Calculated properties

Bi2 O2 S1 in P-3m1, no. 164, +1% biaxial strain in the (0001) plane by DFT (r2SCAN) (remark: without LO-TO splitting) => top optical phonon 391 cm⁻¹
Al1 Pt4 Ti1 in Cmmm, no. 65, +3% biaxial strain in the (001) plane, other dimensions held by DFT (PBEsol) (remark: without LO-TO splitting) => top optical phonon 336 cm⁻¹
Li1 Te2 Y1 in I41/amd, no. 141 by DFT (PBEsol) (remark: without LO-TO splitting) => top optical phonon 169 cm⁻¹
Cd1 Pt1 Y2 in Fm-3m, no. 225 by PET-OMAD-S (machine-learned potential) (remark: without LO-TO splitting) => top optical phonon 170 cm⁻¹
Ca6SnSe2S6 in Fm-3m by DFT (PBEsol) (remark: without LO-TO splitting) => top optical phonon 295 cm⁻¹
Ag2 Al1 Cu1 in P4mm, no. 99 by hybrid DFT (HSE06) (remark: without LO-TO splitting) => top optical phonon 248 cm⁻¹
cinnabar (HgS) in P3221, +2.25% shear strain between [0001] and [1-100] by rVV10 (remark: without LO-TO splitting) => top optical phonon 314 cm⁻¹ [experiment: unstrained HgS (P3121): highest zone-centre phonon 342 cm⁻¹ (Raman and infrared spectroscopy)]
Al1 Ge1 Re1 in P4/nmm, no. 129 by PET-OMAD-S (machine-learned potential) (remark: without LO-TO splitting) => top optical phonon 403 cm⁻¹